{"compound": "triclinic RbSeO4F", "space_group": "P-1", "system": "with the lattice vectors of RbSO4F", "method": "hybrid DFT (HSE06)", "calculated energy gap [eV]": 5.21}
{"compound": "KMnCl3", "space_group": "Pm-3m", "system": "-3% biaxial strain in the (111) plane, other dimensions held", "method": "PBEsol+U", "magnetic moment [Bohr magnetons per atom]": 0.00}
{"compound": "Pb5HgS3Te3", "space_group": "P3m1", "method": "DFT (PBEsol)", "optical transition energy (median) [eV]": 1.920}
{"compound": "trigonal Cu2TiF6", "space_group": "P-31m", "method": "rMS-RPBEl", "conduction-band effective mass [m_0]": 3.79}
{"compound": "trigonal V2Se3", "space_group": "P-31c", "method": "MS1", "remark": "doubtful: it includes the strain energy of another functional's geometry", "formation enthalpy [eV/atom]": -0.90}
{"compound": "tetragonal Y3Ru2Al", "space_group": "P4/mmm", "system": "with the lattice vectors of Y3Ru2In", "method": "DFT (r2SCAN)", "electronic density of states near the Fermi level (within about 0.2 eV) [states/eV per atom]": 0.522, "Hill shear modulus [GPa]": 40.62, "E_VRH [GPa]": 103.7, "elastic stiffness constant C11 [GPa]": 159.4, "elastic stiffness constant C12 [GPa]": 40.06, "elastic stiffness constant C13 [GPa]": 52.43}
{"compound": "rhombohedral RuCl2F6", "space_group": "R-3", "method": "OFR2", "spin polarization near the Fermi level [%]": 99.74, "largest on-site spin moment [μB]": 1.724}
{"compound": "tetragonal BaPdSiGe2", "space_group": "I4mm", "system": "biaxially strained by +0.75% in the (001) plane", "method": "PET-OMAD-S (machine-learned potential)", "average volume per atom [Å³/atom]": 20.7}
{"compound": "monoclinic NiOF3", "space_group": "C2/m", "system": "-0.8% uniaxial strain parallel to [010]", "method": "r²SCAN+rVV10", "average volume per atom [Å³/atom]": 12.1}
{"compound": "Ruddlesden–Popper Sr3V2O7", "system": "+3.6% uniaxial strain parallel to [100]", "method": "PBEsol+DMFT", "largest local d moment surviving at long times in the paramagnet [μB]": 0.538, "largest instantaneous d-electron local moment [μB]": 1.582, "ratio of the quasiparticle effective mass to the band mass": 1.807}
{"compound": "orthorhombic TiNbAl6", "space_group": "Cmme", "system": "at a pressure of 8 GPa", "method": "LDA (VWN)", "electronic density of states near the Fermi level (within about 0.4 eV) [states/eV per atom]": 0.302}
{"compound": "Fe3Pd", "space_group": "Cmmm", "method": "PET-OMat-S (machine-learned potential)", "average volume per atom [Å³/atom]": 12.8, "observed": "Fe3Pd (Pm-3m): volume 13.91 Å³/atom (diffraction)"}
{"compound": "trigonal SrAl2SnO6", "space_group": "P-3m1", "method": "rev-vdW-DF2", "minimum optical phonon frequency ω_min at the Γ point (imaginary modes negative) [cm^-1]": 90.93}
{"compound": "FeB-type TiSi", "system": "sheared by +6.75% between the [001] and [010] axes", "method": "hybrid DFT (HSE06)", "electronic density of states near the Fermi level (within about 0.2 eV) [states/eV per atom]": 0.198, "strain-induced change in total energy [meV/atom]": 21.45, "shear stress component [GPa]": 6.918}
{"compound": "tetragonal Hf3Ta3In2", "space_group": "I4mm", "method": "DFT (PBEsol)", "remark": "without LO-TO splitting", "ω_max(Γ) [cm^-1]": 175}
{"compound": "tetragonal Pt4Fe4Ga", "space_group": "I4/mmm", "method": "DFT (PBEsol)", "electronic density of states near the Fermi level (within about 0.2 eV) [states/eV per atom]": 0.924, "spin polarization near the Fermi level [%]": -57.36, "Hill shear modulus [GPa]": 72.94, "E_VRH [GPa]": 196.8, "elastic stiffness constant C11 [GPa]": 341.1, "elastic stiffness constant C12 [GPa]": 135.9}
{"compound": "wurtzite CdSe", "system": "uniaxial ε_[1-100] = +2.4%, ε⊥ = 0", "method": "mBJ", "conduction-band effective mass [m_0]": 0.17, "observed": "unstrained CdSe (P63mc): electron mass 0.13 m_e (mean value)"}
{"compound": "tetragonal Pt4NiCd", "space_group": "P4/mmm", "method": "DFT (PBEsol)", "lattice constant a [Å]": 2.788, "c lattice constant [Å]": 11.42, "mass per unit volume [g/cm^3]": 17.80, "mean nearest-neighbour distance [Å]": 2.681}
{"compound": "tetragonal ordered Ga0.5Al0.5As", "space_group": "P-4m2", "system": "sheared by +5.4% between the [100] and [001] axes", "method": "AM05", "conduction-band effective mass [m_0]": 0.07}
{"compound": "hexagonal CaGaAsO", "space_group": "P6_3mc", "system": "sheared by +1.5% between the [0001] and [1-100] axes", "method": "SCAN+rVV10", "calculated energy gap [eV]": 1.91}
{"compound": "Ni12AlP3", "space_group": "P4/mmm", "method": "DFT (PBEsol)", "electronic density of states near the Fermi level (within about 0.4 eV) [states/eV per atom]": 0.745, "Hill shear modulus [GPa]": 93.20, "E_VRH [GPa]": 245.9, "elastic stiffness constant C11 [GPa]": 326.8, "elastic stiffness constant C12 [GPa]": 177.8, "elastic stiffness constant C13 [GPa]": 177.1}
{"compound": "tetragonal Ti4CoAu8Al3", "space_group": "P4/mmm", "system": "at a pressure of 8 GPa", "method": "HSEsol", "magnetic moment [Bohr magnetons per atom]": 0.36}
{"compound": "cubic Co3Si", "space_group": "Pm-3m", "system": "alternating spin-up and spin-down (111) planes", "method": "DFT (PBEsol)", "magnetic moment [Bohr magnetons per atom]": 0.00}
{"compound": "Ru2NiSn3", "space_group": "Cmmm", "method": "hybrid DFT (HSE06)", "minimum optical phonon frequency ω_min at the Γ point (imaginary modes negative) [cm^-1]": -30.16}